First-principles data

Ni3 Ru1 Si8 (space group Pm-3m) / PBE / volume: 14 Å³ per atom
Cd2SiGeAs4 (space group I-4) / SevenNet-0 (machine-learned potential) / volume: 26 Å³ per atom
rock-salt BaS / PBEsol / volume: 32 Å³ per atom [expt.: volume = 32.58 Å³/atom (diffraction)]
C1 Ge1 Si2 (space group P-4m2) / LDA / volume: 15 Å³ per atom
AuGa (space group Pnma) / PET-MAD-S 1.6 (machine-learned potential) / volume: 18 Å³ per atom [expt.: volume = 17.14 Å³/atom (diffraction)]
Hf1 O8 Si2 Zr1 (space group I-4m2) / SevenNet-l3i5 (machine-learned potential) / volume: 11 Å³ per atom
S1 Te1 Zn2 (space group P-4m2) / PBE / volume: 25 Å³ per atom
monteponite (CdO) / revTPSS / volume: 13 Å³ per atom [expt.: volume = 12.95 Å³/atom (diffraction)]
C6 Ge2 Si1 Sn3 (space group Cm) / PBE / volume: 14 Å³ per atom
KNa5Au2O2 (space group I4/mmm) / PBE / volume: 21 Å³ per atom
S1 Sn2 Te1 (space group Cm) / PBEsol / volume: 27 Å³ per atom
Hf4 S16 Ti1 Zr3 (space group P-3m1) / r²SCAN+D3(BJ) / volume: 22 Å³ per atom
anatase-type ZrO2 / rigid-ion Morse (force field) / volume: 14 Å³ per atom [expt.: ZrO2 (P21/c): volume = 11.73 Å³/atom (298 K, diffraction)]
tetragonal PbTiO3 (space group P4mm) / PBEsol / volume: 13 Å³ per atom [expt.: volume = 12.66 Å³/atom (90 K, diffraction)]
Bi2 Cu1 Li1 O6 (space group R32) / WC / volume: 13 Å³ per atom
Hg1 K1 Sb1 (space group P63/mmc) / PBE / volume: 37 Å³ per atom
P2 S6 Sn1 (space group R3) / PET-OMat-S+D3(BJ) (machine-learned potential) / volume: 22 Å³ per atom
B5 Ga1 Sb6 (space group Cm) / PBE / volume: 20 Å³ per atom
N5 Ti3 Zr2 (space group C2/m) / PET-MAD-S 1.6 (machine-learned potential) / volume: 11 Å³ per atom
Sn3Si (space group P-4m2) / PBEsol / volume: 31 Å³ per atom
zinc-blende SiGe / PBE / volume: 22 Å³ per atom
Mg4 Pd1 Zn1 (space group C2/m) / PET-OMat-S (machine-learned potential) / volume: 19 Å³ per atom
As3 Sb5 (space group R3m) / SevenNet-l3i5 (machine-learned potential) / volume: 29 Å³ per atom
Al3 As5 Ga1 In1 (space group Cm) / SevenNet-l3i5 (machine-learned potential) / volume: 25 Å³ per atom
Ga1 P1 / PET-OMat-S (machine-learned potential) / volume: 21 Å³ per atom [expt.: volume = 20.24 Å³/atom (diffraction)]
O4 Ti1 W1 (space group Pc) / PBEsol / volume: 10 Å³ per atom
As1 Ga1 In4 P1 Sb3 (space group Cm) / PET-OMAD-S (machine-learned potential) / volume: 30 Å³ per atom
Al3 In1 Mg2 O8 (space group Cm) / MACE-MPA-0 (machine-learned potential) / volume: 11 Å³ per atom
Cu3 Nb1 S2 Se2 (space group Cmm2) / r²SCAN+D3(BJ)-ATM / volume: 21 Å³ per atom
C14 Laves phase CaLi2 / r2SCAN / volume: 28 Å³ per atom [expt.: volume = 28.97 Å³/atom (diffraction)]
Ca6SnPbO2 (space group Fm-3m) / LDA / volume: 21 Å³ per atom
Nb1 O4 V1 (space group I-4m2) / SevenNet-l3i5 (machine-learned potential) / volume: 13 Å³ per atom